Crystal & Space group & System & experimental value & Theory & Volume [Å³ per atom] \\
\hline
GeN8PbSi4 & R3m, rhombohedral & - & - & TPSS & 9.8 \\
Cl8Li6Mn & Fm-3m, cubic & - & - & PET-OMat-S (machine-learned potential) & 18.5 \\
HgMg2SeTe2 & P3m1, trigonal & - & - & SevenNet-0 (machine-learned potential) & 32.7 \\
MoSi6W2 & C222, orthorhombic & under an applied pressure of 5 GPa & - & DFT-PBEsol & 13.0 \\
MgSe2Zn & R-3m, rhombohedral & +2% uniaxial deformation along [0001] & - & DFT-PBE & 20.4 \\
ZrO2 (zirconium(IV) oxide) & Pca2_1, orthorhombic & under an applied pressure of 7.5 GPa & ZrO2 (Pca21) at ambient pressure: volume = 11.28 Å³/atom (diffraction) & DFT-PBEsol & 10.8 \\
BaHf2O6Sr & P4/mmm, tetragonal & P4/mmm configuration, 33% heteroatomic pairs & - & DFT-PBE & 14.5 \\
As6B3Ga2Y & P3m1, trigonal & - & - & DFT (LDA) & 16.7 \\
SnSi2O6 & C2 & -2.4% biaxial strain in the (100) plane & - & rigid-ion Morse (force field) & 14.3 \\
NiAs-type molybdenum mononitride & - & biaxial ε_∥ = -0.5%, (0001) plane & unstrained MoN (P63mc): volume = 10.01 Å³/atom (diffraction) & DFT-PBEsol & 9.7 \\
spinel Sn3N4 & Fd-3m & - & - & MACE-MPA-0 (machine-learned potential) & 13.3 \\
CoPd2PtSi4 & Pm, monoclinic & - & - & PET-OMat-S (machine-learned potential) & 14.3 \\
HfTiBN & R3m & -1% biaxial strain in the (0001) plane & - & DFT-PBE & 11.5 \\
ZrSi2N4 & Pm & - & - & DFT-r2SCAN & 12.2 \\
TiMoS2Se2 & P3m1 & - & - & DFT (LDA) & 18.4 \\
ScInAl2N4 & Pm & +2.4% uniaxial strain along [010] & - & PET-OMat-S (machine-learned potential) & 12.8 \\
SnSiO4 & I41md & +1% uniaxial strain along [001] & - & rigid-ion Morse (force field) & 10.2 \\
CO6Si2 & C2, monoclinic & +1% uniaxial deformation along [010] & - & DFT-PBE & 10.7 \\
MgO3Zn2 & P3m1, trigonal & under an applied pressure of 16 GPa & - & rigid-ion Morse (force field) & 10.8 \\
Hf2Zr2TiN5 & R-3m & - & - & DFT-PBE & 11.5 \\
GeO8Si2Zr & I-4, tetragonal & biaxial ε_∥ = +0.75%, (001) plane & - & SevenNet-0+D3(BJ) (machine-learned potential) & 9.4 \\
GeSc2Te4 & I-4m2, tetragonal & - & - & DFT (LDA) & 27.3 \\
NiSi2 (nickel disilicide) & I4/mmm, tetragonal & - & NiSi2 (Fm-3m): volume = 13.17 Å³/atom (diffraction) & DFT-r2SCAN & 12.6 \\
GeO4Si & P321, trigonal & biaxial ε_∥ = +2%, (0001) plane & - & DFT-PBEsol & 17.3 \\